Computed values

Compound; Space group; Case; measured; Method; Remark; Result
FeSi-type RuGe; -; -; band gap = 0.15 eV (B20 cubic, ceramic, electrical resistivity); optB88-vdW; doubtful: the gap is so narrow that the bands may be crossed or inverted; computed E_g (direct) 0.224 eV
cubic ordered Cd₂Si₀.₅Ge₀.₅O₄; F4̄3m, cubic; -; -; GGA-PBEsol; -; computed E_g (direct) 0.886 eV
GaAl3N4; Amm2; -; Al0.75Ga0.25N (alloy, wurtzite, P63mc): band gap = 5.25 eV (film, 300 K, deep-UV photoluminescence); HSE; -; computed E_g (direct) 4.495 eV
Cu2CdTiS2Se2; C2; -; -; GGA-PBEsol; -; computed E_g (direct) 0.694 eV
rhombohedral ordered Mg₀.₅Zn₀.₅Se₀.₅Te₀.₅; R3m, rhombohedral; -; -; LDA; -; computed E_g (direct) 1.319 eV
monoclinic YIn₂GaN₄; Pm, monoclinic; -; -; M11; -; computed E_g (direct) 6.913 eV
KLi6AsO6; R-3m; -; -; AM05; -; computed E_g (direct) 2.442 eV
cubic ZnS; -; +4.5% shear strain between [110] and [001]; unstrained ZnS (β, F-43m): band gap = 3.66 eV; HSE; -; "computed E_g (direct) 3.147 eV; E_strain 6.070 meV per atom; shear component of the stress tensor 2.164 GPa"
rhombohedral ordered Ge₀.₆Si₀.₄; R3̄m, rhombohedral; -; -; GGA-PBEsol; -; computed E_g (direct) 0.595 eV
monoclinic Li₂YInSeS₃; Pm, monoclinic; -; -; HSE; -; computed E_g (direct) 2.092 eV
tetragonal LiCuIn₂Te₄; I4̄2m, tetragonal; -; -; HSE; -; "computed E_g (direct) 1.190 eV; harmonic mean of the directional hole effective masses 0.287 m_e"
tetragonal Li₂AuH₅; I4mm, tetragonal; -; -; r²SCAN; -; computed E_g (direct) 2.428 eV
monoclinic Na₂BiInTe₄; P2/m, monoclinic; -; -; r²SCAN; -; computed E_g (direct) 0.734 eV
InGa3P2As2; P3m1; at 4 GPa; -; GGA-PBEsol; -; computed E_g (direct) 0.724 eV
cubic perovskite CsMgCl₃; -; -; CsMgCl3 (P63/mmc): band gap = 8.5 eV; r²SCAN; -; computed E_g (direct) 5.210 eV
monoclinic SrC₂; C2/c, monoclinic; on the lattice of BaC2; -; HSE; -; computed E_g (direct) 4.303 eV
tetragonal AuCu₂VSe₄; P4̄2m, tetragonal; -; -; WC; -; computed E_g (direct) 0.810 eV
trigonal ordered Hf₀.₆Zr₀.₄S₁.₂Se₀.₈; P3m1, trigonal; at 2 GPa; -; rev-vdW-DF2; doubtful: the gap is so narrow that the bands may be crossed or inverted; computed E_g (direct) 0.682 eV
wurtzite InP; P6₃mc, hexagonal; +1.5% uniaxial strain along [1-100], other dimensions held; InP (P63mc): band gap = 1.42 eV (nanostructure, 300 K, photoluminescence); LDA; -; computed E_g (direct) 0.343 eV
Rb3AuC4N4; R3c; -; -; evGW@r2SCAN; -; computed E_g (direct) 7.574 eV
RbNaPtH2; R3m; -; -; HSE; -; computed E_g (direct) 2.653 eV
ScAl5N6; P-4m2; -0.8% biaxial strain in the (110) plane; -; GW (G0W0 from r2SCAN); doubtful: the result may have an error that comes from the set-up or the analysis; computed E_g (direct) 4.198 eV
rhombohedral ordered Ba₀.₅Sr₀.₅Te; R3m, rhombohedral; on the lattice of BaCaTe2; -; RS-DDH; -; computed E_g (direct) 3.027 eV
tetragonal Pb₇SnS₈; P4/mmm, tetragonal; -; -; HSE; -; computed E_g (direct) 0.391 eV
monoclinic La₂Hf₂O₇; C2/m, monoclinic; on the lattice of La2Ti2O7; -; GW (G0W0 from r2SCAN); -; computed E_g (direct) 5.388 eV
rhombohedral ThOsH₆; R3̄m, rhombohedral; at 4 GPa; -; HSE; -; computed E_g (direct) 3.707 eV
monoclinic GaNbO₄; C2/m, monoclinic; +1.5% biaxial strain in the (001) plane; -; DD-PBE0; -; computed E_g (direct) 5.939 eV
CdI2-type HfSe₂; -; -; smallest direct gap = 2.02 eV (1T, reflectivity); mTASK; -; computed E_g (direct) 2.423 eV
monoclinic In₂BaCl₂Br₂; C2/m, monoclinic; -; -; M08-HX; -; computed E_g (direct) 4.833 eV
rhombohedral ordered Ga₀.₇₅Al₀.₂₅P₀.₅As₀.₅; R3m, rhombohedral; +3% biaxial strain in the (11-20) plane, other dimensions held; -; HSE; -; computed E_g (direct) 1.485 eV
monoclinic SrYScTe₄; P2/m, monoclinic; +2.4% biaxial strain in the (001) plane; -; HSE; -; "computed E_g (direct) 1.415 eV; E_strain 8.464 meV per atom; mean in-plane stress σ_∥ (positive = tensile) 1.530 GPa"
tetragonal ordered Sn₀.₇₅Ge₀.₂₅O₂; P4̄m2, tetragonal; at 10 GPa; -; HSE; -; computed E_g (direct) 4.090 eV